- HfTe [P-6m2]: SevenNet-0 (machine-learned potential) lowest Γ-point phonon frequency excluding acoustic modes (imaginary reported as negative) 136.3 cm^-1
- copper aluminum ditelluride, freestanding sheet, in-plane uniaxial ε = +1.5%, ⊥ shortest lattice translation: optB88-vdW average electron effective mass 0.20 m₀
- InN [F-43m]: LAK ΔE relative to the WZ phase 15.27 meV per atom
- HfN2W [P-6m2]: DFT-PBEsol density of electronic states g(E) within roughly 0.2 eV on either side of the Fermi level 0.182 states/eV per atom, avg. Fermi velocity vF 2.780 10⁵ m/s
- zinc-blende aluminum nitride, (111) biaxial strain, ε = -2%: DFT-PBE elastic strain energy 13.45 meV per atom, average in-plane stress (σxx + σyy)/2 (tensile > 0) -10.34 GPa
- Ge2Si3Sn [Imm2], [100] axis strained uniaxially by -2.4%: DFT-PBE atomic volume 23.7 Å^3/atom
- hafnium titanate [I-4m2], (001) biaxial strain, ε = +1.6%: DFT (LDA) atomic volume 12.4 Å^3/atom
- Br2FeGaO2, freestanding sheet, using the FeGaO2Cl2 cell parameters: DFT-HSE06 calculated Eg 2.57 eV
- rock-salt scandium antimonide [Fm-3m]: DFT-r2SCAN atomic volume 25.5 Å^3/atom [experiment: volume = 25.05 Å³/atom (diffraction)]
- Ge2Ni3SiTi3 [P-6]: DFT-PBEsol density of electronic states g(E) within roughly 0.2 eV on either side of the Fermi level 0.628 states/eV per atom
- AuInSn [Cm], +3% biaxial strain in the (001) plane, other dimensions held: DFT-PBEsol density of electronic states g(E) within roughly 0.2 eV on either side of the Fermi level 0.344 states/eV per atom, elastic strain energy 20.14 meV per atom, average in-plane stress (σxx + σyy)/2 (tensile > 0) 4.026 GPa
- TiSi2O6 [C2]: rigid-ion Morse (force field) atomic volume 14.4 Å^3/atom